We ran a Pourbaix diagram (r²SCAN, with tabulated energies of ions and oxides) on Li2MgPb3 (P4/mmm, #123) (pH: 7) and found that its energy above the Pourbaix hull at pH = 7 and E = 0 V is 1.45 eV per atom, its proportion of atoms other than O and H forming aqueous or gaseous species at 0 V and pH 7 is 50 % and its volume ratio of oxygen-containing solid products to the parent phase at pH 7 and 0 V is 0.0.